Relaxed structures from a DFT study of interstitial Fe in MoS2 (R3m)

They can include metastable forms and reference structures, such as a clean host or a free molecule. Learned potentials proposed many of the starting structures, and made any amorphous part.

A periodic cell (FeMo16S32, charge +2, net moment 4 μB), relaxed in DD-RSH-CAM with forces of up to 0.15 eV/Å left:
49
Lattice="6.3508 -3.6667 -6.1949 0 7.3333 -6.1949 6.3508 3.6667 6.1949" pbc="T T T"
Fe 7.96 4.555 -9.221
S 6.306 3.642 -7.703
Mo 3.179 1.833 -6.187
Mo 6.355 1.812 -6.192
Mo 4.745 4.593 -6.193
Mo 7.94 4.583 -6.176
S 6.357 -1.833 -4.705
S 4.762 0.914 -4.654
S 7.939 0.898 -4.664
S 3.176 3.662 -4.652
S 6.343 3.664 -4.659
S 9.536 3.663 -4.658
S 1.582 6.413 -4.709
S 4.75 6.426 -4.664
S 7.94 6.427 -4.66
S 11.13 6.428 -4.664
S 4.763 -0.916 -1.554
S 3.195 1.844 -1.561
S 12.684 1.845 -1.564
S 1.589 4.59 -1.555
S 7.94 10.062 -1.56
S 7.939 -0.865 -1.514
S 6.355 1.847 -1.538
S 9.526 1.846 -1.537
S 4.776 4.58 -1.535
S 7.94 4.584 -1.527
S 11.104 4.58 -1.535
S 3.222 7.307 -1.502
S 6.361 7.325 -1.536
S 9.517 7.324 -1.537
Mo 3.184 -0.005 -0.042
Mo 6.334 0.008 -0.001
Mo 9.546 0.007 -0.001
Mo 7.941 2.746 0.007
Mo 1.588 2.76 -0.048
Mo 4.784 2.758 -0.005
Mo 11.101 2.757 -0.005
Mo 3.176 5.477 0.005
Mo 6.352 5.5 0.008
Mo 7.941 8.226 -0.004
Mo 4.785 8.261 0.004
S 3.173 1.842 1.488
S 6.354 1.834 1.54
S 9.528 1.834 1.54
S 4.77 4.582 1.542
S 7.941 4.581 1.545
S 6.354 7.328 1.543
S 4.761 2.747 4.638
Mo 6.343 3.662 6.147

A periodic cell (FeMo16S32, charge +1, net moment 3 μB), relaxed in DD-RSH-CAM with forces of up to 0.25 eV/Å left:
49
Lattice="6.3508 -3.6667 -6.1949 0 7.3333 -6.1949 6.3508 3.6667 6.1949" pbc="T T T"
Fe 7.956 4.554 -9.183
S 4.755 0.911 -7.726
S 6.293 3.639 -7.704
Mo 3.175 1.835 -6.189
Mo 6.362 1.803 -6.19
Mo 4.72 4.606 -6.197
Mo 7.95 4.567 -6.19
S 6.358 -1.832 -4.702
S 4.762 0.914 -4.655
S 7.94 0.899 -4.659
S 3.171 3.66 -4.651
S 6.337 3.668 -4.671
S 9.545 3.662 -4.665
S 1.583 6.421 -4.702
S 4.747 6.427 -4.667
S 7.936 6.423 -4.673
S 11.133 6.425 -4.665
S 4.753 -0.91 -1.554
S 3.194 1.846 -1.555
S 12.685 1.845 -1.557
S 1.589 4.585 -1.555
S 7.938 10.065 -1.555
S 7.935 -0.855 -1.523
S 6.353 1.849 -1.541
S 9.528 1.843 -1.536
S 4.777 4.578 -1.534
S 7.941 4.58 -1.529
S 3.236 7.299 -1.506
S 6.366 7.322 -1.541
S 9.511 7.319 -1.544
Mo 3.185 -0.001 -0.038
Mo 6.311 0.021 -0.002
Mo 9.564 0.008 0.001
Mo 7.939 2.745 0.004
Mo 1.587 2.764 -0.042
Mo 4.79 2.76 -0.005
Mo 11.099 2.757 -0.003
Mo 3.173 5.466 0.006
Mo 6.357 5.5 0.006
Mo 7.943 8.218 -0.007
Mo 4.801 8.27 0.001
S 3.172 1.842 1.492
S 6.355 1.836 1.541
S 9.527 1.832 1.539
S 4.773 4.58 1.54
S 7.942 4.58 1.541
S 6.36 7.328 1.542
S 4.769 2.752 4.639
Mo 6.339 3.666 6.153

A periodic cell (FeMo16S32, net moment 2 μB), relaxed in DD-RSH-CAM with forces of up to 0.28 eV/Å left:
49
Lattice="6.3508 -3.6667 -6.1949 0 7.3333 -6.1949 6.3508 3.6667 6.1949" pbc="T T T"
Mo 6.385 3.688 -12.309
S 7.918 0.93 -7.768
S 4.762 6.397 -7.77
S 6.361 3.674 -7.738
S 9.536 3.692 -7.718
S 7.971 6.412 -7.722
S 11.113 6.416 -7.514
Mo 7.898 -0.887 -6.229
Mo 6.352 1.835 -6.216
Mo 9.481 1.849 -6.229
Mo 1.582 4.589 -6.19
Mo 4.762 4.582 -6.216
Mo 7.944 4.589 -6.189
Mo 3.178 7.292 -6.233
Mo 6.349 7.293 -6.233
Mo 11.113 4.542 -6.117
Mo 9.492 7.353 -6.114
S 4.761 0.929 -4.677
S 7.923 0.925 -4.684
S 3.184 3.661 -4.677
S 6.34 3.662 -4.677
S 4.763 6.407 -4.69
S 6.356 -1.789 -4.634
S 9.49 3.636 -4.639
S 1.63 6.402 -4.637
S 7.895 6.402 -4.637
S 11.114 6.415 -4.594
S 3.15 1.824 -1.572
S 6.374 1.823 -1.573
S 4.76 4.606 -1.57
S 7.954 4.596 -1.574
S 9.541 1.808 -1.526
S 12.684 1.808 -1.526
S 11.112 4.572 -1.542
S 9.514 7.341 -1.544
S 6.337 7.358 -1.523
S 7.904 10.08 -1.527
Mo 4.764 2.741 -0.077
Mo 11.114 2.738 0.005
Mo 7.976 2.778 -0.035
Mo 6.394 5.514 -0.035
Mo 9.523 5.501 -0.022
S 3.122 1.805 1.451
S 6.403 1.805 1.451
S 4.762 4.641 1.454
S 7.951 4.59 1.51
S 9.519 1.877 1.561
S 6.386 7.303 1.556
Fe 4.762 2.722 2.721

A periodic cell (FeMo16S32, charge -1, net moment 1 μB), relaxed in DD-RSH-CAM with forces of up to 0.16 eV/Å left:
49
Lattice="6.3508 -3.6667 -6.1949 0 7.3333 -6.1949 6.3508 3.6667 6.1949" pbc="T T T"
Mo 6.401 3.697 -12.321
S 7.916 0.935 -7.767
S 3.17 3.685 -7.752
S 6.357 3.683 -7.749
S 9.537 3.683 -7.718
S 7.954 6.421 -7.722
S 11.109 6.408 -7.527
Mo 7.879 -0.884 -6.231
Mo 6.339 1.844 -6.223
Mo 9.476 1.844 -6.225
Mo 1.589 4.59 -6.197
Mo 4.763 4.582 -6.216
Mo 7.933 4.593 -6.192
Mo 3.17 7.305 -6.218
Mo 6.352 7.31 -6.216
Mo 9.466 7.373 -6.125
S 4.762 0.931 -4.684
S 7.91 0.928 -4.687
S 3.187 3.665 -4.679
S 6.336 3.667 -4.674
S 4.762 6.415 -4.677
S 6.341 -1.789 -4.637
S 9.485 3.636 -4.637
S 1.624 6.397 -4.64
S 7.897 6.401 -4.637
S 11.109 6.41 -4.61
S 4.764 -0.917 -1.561
S 3.138 1.831 -1.565
S 6.38 1.835 -1.566
S 7.966 4.601 -1.585
S 11.118 4.574 -1.56
S 9.546 1.81 -1.546
S 12.681 1.808 -1.541
S 4.762 4.571 -1.545
S 6.341 7.351 -1.537
S 7.915 10.089 -1.531
Mo 4.756 2.686 -0.058
Mo 11.113 2.745 -0.009
Mo 7.997 2.79 -0.047
Mo 6.411 5.512 -0.043
Mo 9.541 5.51 -0.034
Mo 4.774 8.17 0.078
S 3.023 1.773 1.539
S 6.481 1.797 1.521
S 7.968 4.595 1.5
S 4.773 4.651 1.48
S 9.526 1.884 1.555
S 6.399 7.294 1.559
Fe 4.756 2.707 2.665

A periodic cell (FeMo16S32, charge -2), relaxed in DD-RSH-CAM with forces of up to 0.26 eV/Å left:
49
Lattice="6.3508 -3.6667 -6.1949 0 7.3333 -6.1949 6.3508 3.6667 6.1949" pbc="T T T"
S 4.762 0.914 -7.741
S 7.929 0.919 -7.74
S 3.172 3.671 -7.742
S 6.351 3.67 -7.742
S 4.76 6.413 -7.747
Mo 7.933 -0.894 -6.205
Mo 6.346 1.835 -6.205
Mo 9.5 1.828 -6.209
Mo 4.763 4.586 -6.204
Mo 7.948 4.586 -6.209
Mo 3.189 7.314 -6.215
Mo 6.335 7.314 -6.216
S 6.351 -1.823 -4.662
S 4.762 0.917 -4.669
S 7.926 0.923 -4.657
S 3.171 3.67 -4.676
S 6.353 3.671 -4.675
S 9.519 3.655 -4.666
S 1.597 6.415 -4.669
S 4.763 6.414 -4.66
S 7.927 6.416 -4.669
S 11.113 6.411 -4.675
S 7.945 -0.909 -1.545
S 0.007 1.829 -1.538
S 3.183 1.841 -1.527
S 6.339 1.841 -1.529
S 9.518 1.83 -1.538
S 4.761 4.57 -1.527
S 7.945 4.586 -1.547
S 3.183 7.328 -1.542
S 6.339 7.327 -1.543
Mo 0.012 0.005 0.005
Mo 9.513 0.005 0.005
Mo 4.763 2.744 0.006
Mo 11.115 2.744 -0.01
Mo 7.942 2.772 -0.013
Mo 6.376 5.493 -0.016
Mo 9.53 5.501 -0.011
Mo 4.763 8.23 0.001
Mo 7.928 8.253 -0.014
S 9.523 1.844 1.531
S 7.949 4.588 1.537
S 6.356 7.321 1.527
S 3.134 1.81 1.636
S 6.39 1.811 1.635
S 4.762 4.628 1.637
Fe 4.764 2.741 2.527
S 4.762 2.745 4.632
S 7.928 2.758 4.65

A periodic cell (FeMo16S32, charge +4), relaxed in DD-RSH-CAM with forces of up to 0.19 eV/Å left:
49
Lattice="6.3508 -3.6667 -6.1949 0 7.3333 -6.1949 6.3508 3.6667 6.1949" pbc="T T T"
Fe 7.941 4.595 -9.255
S 6.338 3.656 -7.787
Mo 6.361 1.807 -6.262
Mo 4.751 4.596 -6.259
Mo 7.94 4.58 -6.231
S 6.391 -1.85 -4.72
S 4.772 0.932 -4.709
S 7.939 0.915 -4.729
S 3.187 3.678 -4.708
S 6.346 3.673 -4.737
S 9.533 3.673 -4.736
S 4.757 6.427 -4.727
S 7.94 6.427 -4.729
S 11.123 6.428 -4.727
S 1.589 6.462 -4.726
S 4.758 -0.911 -1.608
S 7.939 -0.891 -1.591
S 3.192 1.843 -1.591
S 6.345 1.854 -1.569
S 9.534 1.854 -1.569
S 1.589 4.571 -1.61
S 4.778 4.566 -1.57
S 7.939 4.58 -1.564
S 11.1 4.566 -1.57
S 3.19 7.322 -1.592
S 6.373 7.329 -1.571
S 9.505 7.329 -1.571
Mo 3.184 -0.006 -0.088
Mo 6.334 -0.002 -0.062
Mo 9.546 -0.002 -0.062
Mo 1.589 2.751 -0.089
Mo 3.167 5.474 -0.066
Mo 4.777 8.263 -0.064
Mo 4.767 2.747 -0.03
Mo 7.94 2.744 -0.031
Mo 11.113 2.747 -0.029
Mo 6.351 5.497 -0.035
Mo 9.528 5.497 -0.035
Mo 7.94 8.242 -0.03
S 3.137 1.816 1.474
S 6.352 1.828 1.489
S 9.527 1.828 1.49
S 4.756 4.599 1.486
S 7.94 4.593 1.499
S 6.341 7.345 1.488
S 7.939 2.733 4.605
S 4.769 2.756 4.587
S 6.335 5.51 4.604
Mo 6.345 3.661 6.107

A periodic cell (FeMo16S32, charge +4, net moment 4 μB), relaxed in DD-RSH-CAM with forces of up to 0.12 eV/Å left:
49
Lattice="6.3508 -3.6667 -6.1949 0 7.3333 -6.1949 6.3508 3.6667 6.1949" pbc="T T T"
Fe 7.956 4.58 -9.279
S 6.31 3.648 -7.739
Mo 6.354 1.806 -6.239
Mo 4.743 4.594 -6.233
Mo 7.938 4.582 -6.207
S 6.357 -1.829 -4.762
S 1.581 6.422 -4.763
S 4.761 0.918 -4.712
S 7.938 0.898 -4.722
S 3.172 3.67 -4.704
S 6.338 3.669 -4.708
S 9.54 3.669 -4.708
S 4.743 6.438 -4.715
S 7.94 6.44 -4.707
S 11.136 6.44 -4.716
S 4.764 -0.917 -1.597
S 3.192 1.84 -1.612
S 6.354 1.841 -1.583
S 9.526 1.84 -1.582
S 1.589 4.59 -1.6
S 4.773 4.582 -1.58
S 7.94 4.584 -1.569
S 11.106 4.581 -1.578
S 6.359 7.33 -1.576
S 9.519 7.329 -1.576
S 7.938 -0.87 -1.548
S 3.215 7.315 -1.538
Mo 3.184 -0.007 -0.095
Mo 1.588 2.756 -0.106
Mo 4.779 2.753 -0.063
Mo 11.104 2.751 -0.062
Mo 6.332 0.005 -0.044
Mo 9.547 0.004 -0.045
Mo 7.94 2.741 -0.046
Mo 3.175 5.471 -0.043
Mo 6.35 5.498 -0.041
Mo 9.529 5.497 -0.04
Mo 7.94 8.228 -0.05
Mo 4.785 8.261 -0.037
S 3.175 1.848 1.431
S 6.35 1.846 1.482
S 9.531 1.845 1.482
S 4.77 4.585 1.483
S 7.94 4.588 1.486
S 6.357 7.336 1.491
S 4.758 2.746 4.595
S 7.94 2.729 4.59
S 6.335 5.508 4.581
Mo 6.341 3.659 6.093

A periodic cell (FeMo16S32, charge +3, net moment 5 μB), relaxed in DD-RSH-CAM with forces of up to 0.15 eV/Å left:
49
Lattice="6.3508 -3.6667 -6.1949 0 7.3333 -6.1949 6.3508 3.6667 6.1949" pbc="T T T"
Fe 7.958 4.571 -9.227
S 4.755 0.912 -7.728
S 6.308 3.643 -7.697
Mo 3.179 1.83 -6.189
Mo 6.354 1.807 -6.191
Mo 4.742 4.593 -6.19
Mo 7.939 4.581 -6.167
S 6.355 -1.833 -4.708
S 4.761 0.916 -4.658
S 7.939 0.898 -4.668
S 3.174 3.666 -4.655
S 6.34 3.667 -4.66
S 9.538 3.667 -4.659
S 1.581 6.413 -4.712
S 4.748 6.43 -4.665
S 7.94 6.431 -4.658
S 11.133 6.432 -4.666
S 4.765 -0.917 -1.55
S 3.193 1.841 -1.561
S 12.686 1.842 -1.564
S 1.59 4.587 -1.551
S 4.759 10.08 -1.553
S 7.94 10.062 -1.559
S 7.939 -0.868 -1.506
S 6.355 1.843 -1.536
S 9.527 1.842 -1.535
S 4.774 4.579 -1.534
S 7.94 4.582 -1.526
S 3.22 7.309 -1.496
S 6.36 7.326 -1.535
S 9.519 7.325 -1.536
Mo 3.184 -0.007 -0.043
Mo 6.334 0.007 0.003
Mo 9.547 0.006 0.003
Mo 7.941 2.743 0.005
Mo 1.589 2.755 -0.049
Mo 4.781 2.755 -0.009
Mo 11.103 2.753 -0.008
Mo 3.177 5.472 0.006
Mo 6.352 5.497 0.006
Mo 7.941 8.225 -0.006
Mo 4.787 8.26 0.007
S 3.177 1.843 1.485
S 6.353 1.839 1.537
S 9.53 1.839 1.537
S 4.772 4.583 1.537
S 7.941 4.585 1.539
S 6.357 7.331 1.541
Mo 6.343 3.659 6.145

A periodic cell (FeMo16S32, charge +4, net moment 4 μB), relaxed in DD-RSH-CAM with forces of up to 0.20 eV/Å left:
49
Lattice="6.3508 -3.6667 -6.1949 0 7.3333 -6.1949 6.3508 3.6667 6.1949" pbc="T T T"
Fe 7.939 4.568 -9.25
S 6.294 3.617 -7.783
Mo 6.356 1.785 -6.254
Mo 4.744 4.579 -6.25
Mo 7.94 4.562 -6.264
S 6.361 -1.855 -4.714
S 4.768 0.906 -4.702
S 7.94 0.898 -4.715
S 3.189 3.65 -4.696
S 6.353 3.653 -4.738
S 9.526 3.653 -4.737
S 1.59 6.411 -4.712
S 4.766 6.403 -4.712
S 7.94 6.402 -4.74
S 11.114 6.404 -4.711
S 4.741 -0.925 -1.603
S 7.939 -0.871 -1.594
S 3.189 1.82 -1.58
S 6.345 1.841 -1.579
S 9.534 1.84 -1.578
S 1.588 4.539 -1.599
S 4.783 4.547 -1.574
S 11.095 4.546 -1.574
S 7.939 4.567 -1.562
S 3.234 7.284 -1.588
S 6.377 7.309 -1.571
S 9.501 7.309 -1.571
S 7.939 10.046 -1.576
Mo 3.184 -0.027 -0.067
Mo 6.327 -0.014 -0.064
Mo 9.553 -0.014 -0.063
Mo 1.589 2.734 -0.068
Mo 3.173 5.451 -0.059
Mo 4.785 8.246 -0.055
Mo 4.78 2.735 -0.035
Mo 7.94 2.723 -0.035
Mo 11.099 2.734 -0.034
Mo 6.349 5.48 -0.03
Mo 9.53 5.48 -0.03
Mo 7.94 8.21 -0.024
S 3.168 1.811 1.48
S 6.357 1.806 1.491
S 9.522 1.807 1.491
S 4.76 4.573 1.493
S 7.94 4.564 1.5
S 6.34 7.317 1.499
S 4.786 2.742 4.592
S 6.339 5.486 4.616
Mo 6.345 3.64 6.129

A periodic cell (FeMo16S32, charge +3, net moment 3 μB), relaxed in DD-RSH-CAM with forces of up to 0.21 eV/Å left:
49
Lattice="6.3508 -3.6667 -6.1949 0 7.3333 -6.1949 6.3508 3.6667 6.1949" pbc="T T T"
Fe 7.941 4.62 -9.211
S 6.306 3.64 -7.699
S 3.165 3.662 -7.722
S 4.767 6.411 -7.749
Mo 3.181 1.832 -6.184
Mo 6.354 1.806 -6.193
Mo 4.747 4.593 -6.188
Mo 7.941 4.579 -6.171
S 6.348 -1.838 -4.714
S 4.762 0.914 -4.659
S 7.94 0.896 -4.671
S 3.176 3.668 -4.652
S 6.344 3.663 -4.661
S 9.537 3.663 -4.661
S 1.59 6.426 -4.705
S 4.747 6.431 -4.665
S 7.94 6.43 -4.66
S 11.134 6.431 -4.664
S 3.194 1.84 -1.564
S 12.686 1.84 -1.564
S 1.589 4.581 -1.552
S 4.761 10.078 -1.554
S 7.94 10.059 -1.561
S 7.94 -0.865 -1.501
S 6.355 1.842 -1.538
S 9.526 1.842 -1.537
S 4.778 4.579 -1.534
S 7.94 4.586 -1.521
S 11.102 4.579 -1.533
S 3.223 7.306 -1.504
S 6.363 7.329 -1.527
Mo 3.185 -0.012 -0.051
Mo 6.331 0.004 0.001
Mo 9.55 0.004 0.001
Mo 7.941 2.742 0.004
Mo 1.59 2.75 -0.049
Mo 4.783 2.753 -0.011
Mo 11.098 2.753 -0.01
Mo 3.177 5.472 0.002
Mo 6.35 5.499 0.01
Mo 7.941 8.233 0.003
Mo 4.783 8.259 0.007
S 3.183 1.83 1.48
S 6.353 1.838 1.535
S 9.528 1.838 1.536
S 4.768 4.58 1.536
S 7.941 4.583 1.539
S 6.354 7.335 1.543
Mo 6.345 3.655 6.144

A periodic cell (FeMo16S32, charge -2), relaxed in r2SCAN+rVV10 with forces of up to 0.20 eV/Å left:
49
Lattice="6.3508 -3.6667 -6.1949 0 7.3333 -6.1949 6.3508 3.6667 6.1949" pbc="T T T"
Mo 6.36 3.67 -12.375
S 6.354 3.672 -7.767
Mo 7.933 -0.898 -6.208
Mo 6.345 1.836 -6.211
Mo 9.508 1.828 -6.209
Mo 4.763 4.58 -6.209
Mo 7.943 4.587 -6.208
Mo 3.183 7.32 -6.214
Mo 9.517 7.337 -6.181
S 4.762 0.92 -4.652
S 3.174 3.668 -4.657
S 6.351 3.668 -4.656
S 4.763 6.414 -4.652
S 6.351 -1.817 -4.641
S 7.93 0.922 -4.643
S 9.513 3.65 -4.642
S 1.6 6.414 -4.644
S 7.925 6.415 -4.645
S 11.113 6.41 -4.645
S 4.761 -0.92 -1.571
S 7.954 -0.91 -1.559
S 9.522 1.822 -1.554
S 1.579 4.586 -1.57
S 7.944 4.587 -1.571
S 11.113 4.581 -1.571
S 3.186 7.336 -1.554
S 6.337 7.335 -1.554
S 9.52 7.339 -1.572
S 3.183 1.839 -1.549
S 6.339 1.84 -1.55
S 4.761 4.572 -1.549
Mo 6.342 -0.013 -0.02
Mo 4.761 2.746 -0.007
Mo 7.942 2.769 -0.015
Mo 11.114 2.75 -0.011
Mo 6.368 5.493 -0.015
Mo 9.531 5.503 -0.016
Mo 4.763 8.229 0.014
Mo 7.933 8.253 -0.013
S 3.139 1.816 1.645
S 6.385 1.816 1.646
S 9.524 1.85 1.553
S 4.762 4.617 1.646
S 7.946 4.589 1.552
S 6.363 7.316 1.552
Fe 4.763 2.741 2.538
S 4.763 2.741 4.615
S 7.92 2.757 4.636
S 6.352 5.487 4.641
